OsC4O4Cl2 (C2/c): calculated and measured properties

Volume
- experiment: 17.95 Å³/atom (diffraction)
- calculated, r2SCAN+rVV10: 17.17 Å³/atom